Simulation summary

Formula; Symmetry; Case; Method; Remark; Result; experiment
hexagonal W6GeSi2; P-62m, hexagonal; -; HSE; -; density of states within about 0.2 eV of the Fermi level 0.358 states/eV per atom; -
TiRu4Zn2Ge; P4/mmm; -; PET-OMat-S (machine-learned potential); -; "shear modulus (Hill average) 83.58 GPa; Young's modulus (Hill average) 219.6 GPa; elastic constant C11 313.9 GPa; elastic constant C12 118.3 GPa; elastic constant C13 154.7 GPa; elastic constant C33 284.2 GPa"; -
orthorhombic Tl2H2I3Br; Fmm2, orthorhombic; +1% (001) biaxial strain; PET-MAD-S 1.6 (machine-learned potential); -; "energy relative to the unstrained cell 0.567 meV/atom; mean in-plane stress, positive in tension 0.274 GPa"; -
tetragonal PbZnHg2S4; I-42m, tetragonal; -; r²SCAN; -; "hole mass (harmonic mean over directions) 0.715 m_e; highest zone-centre vibration of the computed cell 297.9 cm⁻¹; energy of mixing from PbHg3S4 and PbZn3S4 in the I-42m structure -12.73 meV/atom"; -
tetragonal GaScIn2N4; I4/mmm, tetragonal; at 8 gigapascals; HSE; -; lowest optical phonon at the zone centre (negative if imaginary) -94.46 cm⁻¹; -
In2Al2NP3; Amm2; -3% biaxial strain in the (001) plane; MACE-MPA-0+D3(BJ) (machine-learned potential); -; volume 19.2 Å³ per atom; -
tetragonal NaZn2GaO4; I-42m, tetragonal; +1% (110) biaxial strain; HSE; -; calculated band gap 3.32 eV; -
orthorhombic CsRbNa2ZrTiO6; Amm2, orthorhombic; -; PBE0-1/3+SOC; -; energy of mixing from CsRbNa2Ti2O6 and CsRbNa2Zr2O6 in the Amm2 structure 6.633 meV/atom; -
Sr3Al2As4; C2/c; -; MACE-MPA-0 (machine-learned potential); -; formation energy -0.97 eV per atom; -
monoclinic Ba2N2H; C2/c, monoclinic; -; r²SCAN; -; "lattice constant a 14.18 Å; lattice constant b 4.250 Å; lattice constant c 7.099 Å; density 4.846 g/cm³; mean distance to the nearest neighbour 2.118 Å; β of the conventional cell 103.3 °"; -
monoclinic Co2As2O7; C2/m, monoclinic; at 15 gigapascals; LDA+U; -; volume 10.3 Å³ per atom; Co2As2O7 (P-1) at ambient pressure: volume = 11.81 Å³/atom (295 K, diffraction)
orthorhombic ordered Ga0.2In0.8As; Imm2, orthorhombic; -; LDA; doubtful: it includes the strain energy of another functional's geometry; formation energy -0.21 eV per atom; -
trigonal TiSn2S4Se2; P-3m1, trigonal; -; r2SCAN+rVV10; without LO-TO splitting; highest zone-center phonon 348 cm⁻¹; -
orthorhombic LuCuSe2; Pnma, orthorhombic; -; GGA-PBEsol; -; volume 21.5 Å³ per atom; -
T′-La2CuO4; -; +1% (001) biaxial strain; LDA; -; calculated band gap 0.00 eV; -
VPd; Pmma; +1.5% uniaxial strain along [100]; MEAM (force field); without LO-TO splitting; highest zone-center phonon 257 cm⁻¹; -
tetragonal AgIn5S8; P-42m, tetragonal; -; r²SCAN; -; formation energy -0.70 eV per atom; -
Pb3SnS4; Amm2; +0.8% biaxial strain in the (001) plane; rVV10; -; lowest optical phonon at the zone centre (negative if imaginary) -53.46 cm⁻¹; -
monoclinic YSc3Al4Ge4; Cm, monoclinic; -; GGA-PBEsol; -; bulk modulus 93 GPa; -
AlSb; F-43m; +1% uniaxial strain along [110]; r²SCAN; -; "lowest optical phonon at the zone centre (negative if imaginary) 312.6 cm⁻¹; mean lattice thermal conductivity at 300 K 62.92 W/(m K); mean lattice thermal conductivity at 300 K with a single isotope of each element 66.79 W/(m K)"; unstrained AlSb (F-43m): thermal conductivity = 57 W/(m K) (300 K, handbook value)
monoclinic Cd4Hg2Se2TeS3; C2, monoclinic; -; r²SCAN; -; formation energy -0.56 eV per atom; -
monoclinic Na2YScSe3S; Pm, monoclinic; -; r²SCAN; doubtful; electron effective mass 0.66 electron masses; -
BaCa3O4; P4/mmm; -; SevenNet-l3i5+D3(BJ) (machine-learned potential); without LO-TO splitting; highest zone-center phonon 480 cm⁻¹; -
rhombohedral Ba2LaRuO6; R-3, rhombohedral; -0.75% (0001) biaxial strain; HISS; not the ground state; calculated band gap 3.22 eV; -